Computed values

Task: estimate the GFN1-xTB (tight binding) result for ZrSe (P63mc) (remark: doubtful: the gap is so narrow that the bands may be crossed or inverted).
Answer: calculated Eg 0.10 eV

Q: What does DFT-HSE06 give for tetragonal KN₃ (I4/mcm) (-3% axial strain along [100] at fixed cross-section)?
A: The calculated Eg is 5.56 eV.

Q: What does CAM-B3LYP give for orthorhombic GaAlNP (Pmc2₁)?
A: The calculated Eg is 3.84 eV.

Task: estimate the DD-RSH-CAM result for tetragonal CuPS₃ (P4₂/mnm) (pressurized to 4 GPa).
Answer: calculated Eg 2.43 eV
Experiment gives CuPS3 (P42/mnm) at ambient pressure a band gap of 2.2 eV (298 K, UV-vis diffuse reflectance).

Task: estimate the DFT-HSE06 result for rhombohedral In₂Ga₃P₄Sb (R3m) (biaxially strained by +0.8% in the (0001) plane).
Answer: calculated Eg 0.35 eV

Task: estimate the DFT (LDA) result for trigonal TiMo₃S₄Te₄ (P3m1) (uniaxially strained by -0.5% along [112̄0]).
Answer: calculated Eg 0.00 eV

Task: estimate the HSEsol result for orthorhombic RuIr (Pmma).
Answer: calculated Eg 0.00 eV

Task: estimate the HISS result for cubic Nb₂CrMn (Fm3̄m) (uniaxially strained by -2% along [001]).
Answer: calculated Eg 0.00 eV

Task: estimate the evGW0@r²SCAN result for monoclinic YTl₂BiSe₂S₂ (P2/m).
Answer: calculated Eg 1.16 eV

Task: estimate the HSE12s result for monoclinic GaSbO₄ (P2₁/c).
Answer: calculated Eg 3.92 eV

Q: What does DFT-HSE06 give for Fe2NiGa (F-43m)?
A: The calculated Eg is 0.00 eV.

Task: estimate the DFT-HSE06 result for hexagonal SnGe (P6₃mc) (uniaxially strained by +0.5% along [0001]).
Answer: calculated Eg 0.00 eV

Task: estimate the DFT-HSE06 result for cubic NaCaP (F4̄3m).
Answer: calculated Eg 2.60 eV

Task: estimate the TASK result for tetragonal CdPb₂SeTe₂ (I4̄m2) (fixed CdHg₂SeTe₂ cell).
Answer: calculated Eg 1.17 eV

Q: What does DFT-r2SCAN give for Ti3Pt4 (I4/mmm) (+0.8% uniaxial strain along [100])?
A: The calculated Eg is 0.00 eV.

Task: estimate the WC result for tetragonal HfZrO₄ (I4₁/a).
Answer: calculated Eg 4.09 eV

Q: What does DFT-HSE06 give for WMoC2 (Pmm2)?
A: The calculated Eg is 0.00 eV.
Experimentally, WMoC2 (hexagonal, P-6m2) has a band gap of 0 eV (a metal, no gap).

Task: estimate the DFT-HSE06 result for tetragonal ZnPbAs₂ (I4̄2d).
Answer: calculated Eg 0.00 eV

Q: What does optB86b-vdW give for K2CaI4 (C2/m)?
A: The calculated Eg is 3.54 eV.

Task: estimate the DFT-PBEsol result for hexagonal HfTaAsP (P6₃mc).
Answer: calculated Eg 0.00 eV

Task: estimate the DFT-HSE06 result for rhombohedral MgZnTe₂ (R3m).
Answer: calculated Eg 2.29 eV

Q: What does DFT-r2SCAN give for cubic Cs₂KMoBr₆ (Fm3̄m) (fixed Cs₂KMoCl₆ cell)?
A: The calculated Eg is 2.16 eV.

Q: What does DFT-HSE06 give for hexagonal ZrNbN₂ (P6̄)?
A: The calculated Eg is 0.00 eV.

Task: estimate the evGW0@PBEsol result for monoclinic AlGa₃S₄Te₂ (Cm).
Answer: calculated Eg 3.46 eV

Task: estimate the DFT-HSE06 result for monoclinic SrTaP₂O₈ (C2/m).
Answer: calculated Eg 0.00 eV

Task: estimate the HSE12s result for AgBO2 (C2/m).
Answer: calculated Eg 3.45 eV

Task: estimate the PBE0 result for trigonal ScIn₂N₃ (P3̄m1).
Answer: calculated Eg 2.89 eV

Q: What does DFT-r2SCAN give for rhombohedral In₅Ga₂Sb₃As₄ (R3m) (-3.6% axial strain along [0001] at fixed cross-section)?
A: The calculated Eg is 0.00 eV.

Q: What does DFT-HSE06 give for tetragonal RbK₂OCl (P4/mbm)?
A: The calculated Eg is 2.10 eV.

Q: What does DFT-r2SCAN give for monoclinic Zn₂OS (Cm)?
A: The calculated Eg is 1.34 eV.
Measurements on ZnO0.5S0.5 (alloy) find a band gap of 2.6 eV (film).

Q: What does DFT-HSE06 give for rhombohedral InAl₄N₃As₂ (R3m) (fixed InGa₄N₃As₂ cell)?
A: The calculated Eg is 0.00 eV.

Task: estimate the SOGGA result for tetragonal TaNbGe (I4mm).
Answer: calculated Eg 0.00 eV